- rhombohedral BiI<sub>3</sub>: LDA calculated band gap 2.20 eV [observed: band gap = 1.73 eV (trigonal layered, bulk)]
- IrPt3 (P4/mmm), (110) surface, 7.9 Å film: GGA-PBE surface energy 2.04 J/m²
- ordered In<sub>0.5</sub>Ga<sub>0.5</sub>N(010) slab (No. 26), 17.5 Å thick film: GGA-PBE (remark: doubtful: it includes the strain energy of another functional's geometry) surface energy 1.42 J/m²
- W<sub>3</sub>GeSi<sub>5</sub>(100) slab (No. 42), 6.8 Å thick film: GGA-PBEsol density of states within about 0.2 eV of the Fermi level 0.705 states/eV per atom
- MgSiO3 (C2/m), neutral Mg vacancy, 30-atom cell, from the pure elements: GGA-PBEsol defect formation energy 7.81 eV
- AlN (aluminum nitride), (10-10) surface, 5.4 Å thick film: LDA calculated band gap 2.69 eV [observed: bulk AlN (2H, P63mc): band gap = 6.2 eV (300 K)]
- WMoS<sub>2</sub>Se<sub>2</sub> (No. 8), 2D sheet, 1L: PBE+D3(BJ) electron affinity 3.80 eV
- NbN (niobium nitride) (No. 109), neutral N vacancy, N-rich limit, 36-atom supercell: MACE-MPA-0 (machine-learned potential) defect formation energy 3.06 eV
- PbBr2 (Cmce), sheet, 1 layer: LDA ionization potential 7.18 eV
- tetragonal LaNbO<sub>4</sub>, Sn replacing Nb, 1/4 substitution: GGA-PBE substitution energy 6.59 eV
- Al<sub>2</sub>Ge<sub>2</sub>O<sub>7</sub>(001) slab (No. 15), 4.6 Å thick film: r2SCAN+rVV10 (remark: doubtful: it includes the strain energy of another functional's geometry) surface energy 1.72 J/m²
- intermetallic Ti<sub>2</sub>Ru<sub>3</sub>RhAl<sub>2</sub> (No. 123), Au replacing Rh, 1/4 substitution: GGA-PBEsol density of states within about 0.4 eV of the Fermi level 0.475 states/eV per atom
- hexagonal Gd2O3 (P-3m1), (0001) surface, 5.8 Å film: MACE-MPA-0 (machine-learned potential) surface energy 0.79 J/m²
- KNO<sub>3</sub>-III(11-20) slab, 11.0 Å thick film: PBE+D3 calculated smallest direct gap 3.053 eV
- BiSbS<sub>3</sub> (No. 11), 2D sheet, 1L: LDA (VWN) calculated band gap 0.70 eV
- CdCr<sub>2</sub>S<sub>4</sub> (cadmium chromium sulfide) (No. 141), Fe replacing Cd, 1/4 substitution: HSE (remark: doubtful) calculated widest gap near the Fermi level 1.962 eV [observed: undoped CdCr2S4 (spinel, Fd-3m): optical gap = 1.6 eV (298 K)]
- intermetallic Ti<sub>2</sub>Ag(001) slab (No. 139), 17.8 Å thick film: PBE+rVV10L density of states within about 0.2 eV of the Fermi level 1.273 states/eV per atom
- ordered Mg<sub>0.6</sub>Zn<sub>0.4</sub>O, (100)-oriented film, roughly 13 Å in thickness, corresponding to a {211} face of the cubic parent: GGA-PBEsol lattice constant a 3.001 Å, lattice constant b 7.335 Å, mean distance to the nearest neighbour 2.007 Å, height between the outermost atoms 11.83 Å
- InAl<sub>2</sub>Sb<sub>3</sub> (indium aluminum antimonide) (No. 156), (11-20) surface, 6.7 Å thick film: LDA (remark: doubtful: it includes the strain energy of another functional's geometry) surface energy 0.67 J/m²
- Mg4Ag3Au (Im-3m): GGA-PBEsol volume 17.5 Å³ per atom
- HfZrSe2Te2 (Pm): optB88-vdW volume 28.8 Å³ per atom
- In<sub>2</sub>O<sub>3</sub> (indium oxide) (No. 60), (010) surface, 11.2 Å thick film: GGA-PBE surface energy 1.24 J/m²
- LaYAl<sub>2</sub>O<sub>6</sub> (lanthanum yttrium aluminum oxide) (No. 155), neutral La vacancy, 40 atoms/cell: GGA-PBE mean outward shift of the defect site's first shell of neighbours 0.073 Å, largest shift of a host atom 0.095 Å
- D022 NbPd3 (I4/mmm), (100) surface, 7.8 Å film: GGA-PBE density of states within about 0.2 eV of the Fermi level 0.908 states/eV per atom
- GeSnO4 (P21): GGA-PBE highest zone-centre vibration of the computed cell 857.6 cm⁻¹
- ordered In0.25Ga0.25Al0.5P (Cm), (010) facet, 9.8 Å slab: GGA-PBEsol calculated smallest direct gap 1.265 eV
- Nb<sub>3</sub>V<sub>2</sub>N<sub>5</sub> (niobium vanadium nitride) (No. 38), (010) surface, 7.1 Å thick film: GGA-PBE work function 3.93 eV
- wurtzite CdS: HSE calculated widest gap near the Fermi level 2.218 eV, calculated gap between filled and empty levels 2.218 eV [observed: band gap = 2.4 eV (295 K)]
- MoSi3C4 (P3m1): PET-OMat-S (machine-learned potential) (remark: without LO-TO splitting) top optical phonon 840 cm⁻¹
- SnS2 (Fd-3m), (001) surface, 10.4 Å film: PBE+D3 ionization potential 5.97 eV [observed: SnS2 (2H polytype, hexagonal layered, P-3m1): ionisation energy = 6.44 eV (single crystal, (001) face, 300 K, XPS valence band and secondary electron cut-off)]
- ScAlO<sub>3</sub> (scandium aluminum oxide) (No. 12), (001) surface, 19.2 Å thick film: GGA-PBEsol electron affinity 2.34 eV
- VCoSi (vanadium cobalt silicide) (No. 216), (110) surface, 15.3 Å thick film: r²SCAN electron affinity 4.42 eV